DFT results

compound  space group  case  method  remark  result  experiment
CNbSnTi  P6₃mc, #186  -  PET-MAD-S 1.6 (machine-learned potential)  -  ΔHf -0.69 eV/atom  -
In₅N₄P  R3m, #160  -  DFT (PBEsol)  -  atomic volume 17.2 Å3/atom  -
Cu3Au-type InPt₃  -  -  SG4  -  lowest zone-center optical phonon frequency (negative if imaginary) 106.9 cm^-1  -
BaMgSr₄  P4/mmm, #123  -  mBEEF  -  atomic volume 52.4 Å3/atom  -
HfSi₆Ta₂  C222, #21  -  PET-OMat-S (machine-learned potential)  without LO-TO splitting  maximum zone-center phonon frequency (no LO-TO splitting) 386 cm^-1  -
Ag₃Cl₄Cu  I4̄2m, #121  (100)-plane biaxial strain: +1.2%  GFN1-xTB (tight binding)  -  calculated bandgap energy 1.85 eV  -
hexagonal InGaO3  P63/mmc  +0.8% biaxial strain in the (11-20) plane  DFT (r2SCAN)  without LO-TO splitting  maximum zone-center phonon frequency (no LO-TO splitting) 661 cm^-1  -
AlB2-type zirconium diboride  P6/mmm, #191  (101̄0)-plane biaxial strain: +0.5%  hybrid DFT (HSE06)  -  atomic volume 10.2 Å3/atom  unstrained ZrB2 (P6/mmm): volume = 10.18 Å³/atom (diffraction)
magnesium metasilicate  Ibam, #72  -  DFT (r2SCAN)  -  density ρ 2.390 g cm⁻³; avg. NN distance rNN 1.682 Å; length of lattice vector a 9.487 Å; b-axis length 10.76 Å; c-axis length 5.467 Å; mean Mg-site bond distance (CN = 4) 1.934 Å  MgSiO3 (phase not stated): density = 3.192 g/cm³ (298 K)
S₂SeY₂  C2/m, #12  -  PET-OMat-S (machine-learned potential)  -  ΔHf -2.04 eV/atom  -
H₆NaOsSc  F4̄3m, #216  8 GPa  PET-OMat-S (machine-learned potential)  -  atomic volume 8.1 Å3/atom  -
Ca₂H₄Pd  I4/mmm, #139  -  PET-MAD-S 1.6 (machine-learned potential)  -  shear modulus (VRH average) 29.53 GPa; Young's modulus E in the Hill approximation 73.16 GPa; elastic constant C11 98.06 GPa; elastic constant C12 16.87 GPa; elastic constant C13 23.64 GPa; elastic constant C33 95.72 GPa  -